At the PET-OMat-S (machine-learned potential) level, Cs4Sb3As3 in Cm shows an E_form of -0.40 eV per atom.
According to PBEsol, orthorhombic Fe6Co5Ni(010) in Cmmm, no. 65 (11.9-Å-thick slab) has a work function φ of 4.94 eV.
According to PET-MAD-S 1.6 (machine-learned potential), orthorhombic Ta2NbC3 in Immm, no. 71 has a lowest q = 0 optical phonon frequency ν_opt (minus sign if imaginary) of 60.08 1/cm.
At the LDA level, monoclinic PtPdSe2S2(001) in P2_1/c, no. 14 (5.6-Å-thick slab) shows a mean nearest-neighbour distance of 2.254 Å, a z_max − z_min of the slab's atomic positions of 4.645 Å and a minimum interatomic distance of 2.147 Å.
At the HSEsol level, monoclinic lithium zirconate shows a theoretical band-gap energy of 5.48 eV. When it is measured, the smallest direct gap is 5.5 eV (powder, UV-vis diffuse reflectance).
According to SevenNet-0+D3(BJ) (machine-learned potential), P at the Sb position (site 5 of 5) in triclinic ordered Ga0.5Al0.5As0.375Sb0.625 in P1, no. 1 (sublattice concentration 1/10) has a substitutional energy of -0.72 eV.
At the PBEsol level, a neutral Sb antisite on the Te site (site 2 of 6) in a sheet of BiSb3Te6 (supercell size: 20 atoms) (remark: doubtful) shows a work function φ of 4.98 eV.
At the HSE06 level, Bi substituting for Mo (next to 6 Se) in Mo2Se3Te in P3m1 (1 in 8) (remark: doubtful: the step to a band edge, which was taken from another method's bands, may not hold here) shows a theoretical gap between the highest occupied and lowest unoccupied levels of 0.000 eV.
At the PET-OMat-S (machine-learned potential) level, the neutral Te vacancy (site 2 of 4) in triclinic ordered InTe0.5Se0.5 in P1, no. 1 (32-atom host supercell, chemical potentials taken from the elemental phases) (remark: doubtful: it includes the strain energy of another functional's geometry) shows a formation energy E_f of 1.14 eV.
At the HSE06@PBE level, tetragonal GeSi5 in I-4m2, no. 119 shows a theoretical Eg^dir of 1.162 eV.
According to PBEsol+D3(BJ), the neutral Al vacancy (next to 1 Al and 3 S) in orthorhombic ordered AlSe0.5S0.5 in Pmn2_1, no. 31 (32-atom host supercell, chemical potentials taken from the elemental phases) (remark: doubtful: it includes the strain energy of another functional's geometry) has a formation energy E_f of 3.14 eV.
According to PET-OMat-S (machine-learned potential), the (11-20) surface of Fe3Ge2 in P-6m2 (7.9 Å film) has an E_surf of 1.46 J m⁻².